Simulation summary

Calculations on intermetallic TiPtCu4 [F-43m] with HISS yield a density of states within about 0.4 eV of the Fermi level of 0.305 states/eV per atom. With optB88-vdW, we obtain for a (11-20) slab of Sn2Ge3C [P3m1] (3.9 Å film) (remark: doubtful: it includes the strain energy of another functional's geometry) a surface energy of 0.7 J/m2. Calculations on a neutral W-on-Nb antisite in niobium tungsten sulfide NbWS4 [P1] (36-atom cell, from the pure elements) with HSE06+D3(BJ) (remark: doubtful: it includes the strain energy of another functional's geometry) yield a formation energy of 0.8 eV. With PBEsol, we obtain for a neutral Cu interstitial in sodium barium gallium fluoride NaBaGaF6 [P312] (27-atom cell) a net spin moment of the cell of 1 μB and a largest spin moment on one atom of 0.404 μB. Calculations on Al2PAs [I-42d] with HLE16 yield a hole mass (harmonic mean over directions) of 0.356 m_e. With PBEsol, we obtain for a (1 0 1) slab of barium manganese germanide BaMn2Ge2 [I4/mmm] (3.8 Å film) a surface energy of 1.2 J/m2. With SCAN+rVV10, we obtain for substitutional Ag on the Zn site in intermetallic Au7Zn [Fm-3m] (1 in 4) (remark: doubtful: it includes the strain energy of another functional's geometry) a substitution energy of 0.3 eV. With HSE06, we obtain for intermetallic EuGa2Al2 [I4/mmm] a density of states within about 0.2 eV of the Fermi level of 0.264 states/eV per atom, a spin polarisation near the Fermi level of 15.80 % and a largest spin moment on one atom of 6.971 μB. Calculations on the (110) surface of CsH2N [P21/m] (9.6 Å film) with HSE12s yield a calculated smallest direct gap of 2.864 eV. With r²SCAN, we obtain for Cr substituting for Al in TaCo2Al [Fm-3m] (1 in 8) a density of states within about 0.4 eV of the Fermi level of 0.264 states/eV per atom, a spin polarisation near the Fermi level of 96.33 %, a net spin moment of the cell of 19 μB and a largest spin moment on one atom of 2.746 μB. Calculations on FeRhCoGa [F-43m] with HSE06 yield a net magnetic moment of 1.3 μB/atom. Calculations on a (1 1 0) slab of cesium thallium ruthenium fluoride Cs2TlRuF6 [Fm-3m] (6.5 Å film) with HSE06 yield a net magnetic moment of 0.1 μB/atom. With HSE06, we obtain for substitutional Sb on the Te site (next to 3 Pb and 3 Sn) in lead tin mercury telluride Pb3Sn2HgTe6 [P-1] (1 in 18) a density of states within about 0.4 eV of the Fermi level of 0.243 states/eV per atom. With rVV10, we obtain for germanium diiodide [R-3m] a volume of 37 Å³/atom. In the lab, GeI2 (P-6m2) shows a volume of 32.94 Å³/atom (diffraction). With BEEF-vdW, we obtain for a (10-10) slab of intermetallic La3RhNi2Sn3 [P-62m] (6.4 Å film) a density of states within about 0.2 eV of the Fermi level of 0.866 states/eV per atom. Calculations on a (1 1 0) slab of intermetallic WPd5Cu4 [P4/mmm] (5.9 Å film) with EAM (force field) yield a surface energy of 1.7 J/m2.